Calculated properties

| compound | symmetry | expt. | theory | average volume per atom [Å3/atom] |
|---|---|---|---|---|
| Ag₂KSbS₄ | I4̄2m, No. 121 | volume = 25.01 Å³/atom (diffraction) | LDA | 23.6 |
| InZr₂C MAX phase | - | - | r2SCAN0 | 18.2 |
| trigonal Se | - | volume = 27.26 Å³/atom (diffraction) | r2SCAN0 | 30.9 |
| CaSiN2 | Pbca | volume = 12.11 Å³/atom (150 K, diffraction) | revTPSS | 12.1 |
| ZnCu₂SiS₄ | Pmn2₁, No. 31 | volume = 18.26 Å³/atom (296 K, diffraction) | HSE06 | 18.3 |
| WAg₂O₄ | Pnn2, No. 34 | - | revPBE+D3 | 13.5 |
| Y-211 (CuY₂BaO₅) | - | volume = 13.67 Å³/atom (diffraction) | BLYP | 14.6 |
| LuNi | Pnma | - | PBE+D3 | 18.2 |
| kesterite-type ZnCu₂GeSe₄ | - | ZnCu2GeSe4 (I-42m): volume = 21.73 Å³/atom (diffraction) | PBE0 | 22.1 |
| Ti4O7 | P-1 | volume = 10.57 Å³/atom (diffraction) | AM05 | 10.4 |
| alpha-Ta₅Si₃ | - | volume = 15.44 Å³/atom (diffraction) | MS2 | 15.6 |
| δ′-Al₃Li | - | - | PBEsol | 16.0 |